DFT results

formula  symmetry  system  functional  result  observed
trilithium heptaphosphide (Li₃P₇)  #161  -  HSE06  calculated direct band gap 2.52 eV  -
CsPS₃  #146  -  HSE06  calculated direct band gap 3.81 eV  -
HgCoSe2  I-42d  -  HSE06  calculated direct band gap 2.10 eV  -
LuHfTaO6  P-1  -  HSE06  calculated direct band gap 5.86 eV  -
Cs3GdCu2S4  R-3m  -  r²SCAN  calculated direct band gap 0.65 eV  -
Rb₂SeCl₆  #225  -  HSE06  calculated direct band gap 3.40 eV  -
Na5Li(O2)3  P-62m  -  HSE06  calculated direct band gap 3.79 eV  -
bromide of Millon's base (Hg₂NBr)  #194  -  HSE06  calculated direct band gap 1.66 eV  -
CsInSe2  I4/mcm  -  r2SCANh  calculated direct band gap 2.82 eV; density ρ 4.98 g/cm³  -
NbO2F  P3121  no spin  r2SCAN+rVV10  calculated direct band gap 3.22 eV  NbO2F (alloy, Pm-3m): band gap 3.29 eV (UV-vis diffuse reflectance)
Pd₃CrS₄  #84  -  HSE06  calculated direct band gap 1.70 eV  -
Nowotny–Juza lithium zinc arsenide  -  -  r²SCAN  calculated direct band gap 1.20 eV  band gap 1.51 eV (300 K, optical absorption edge)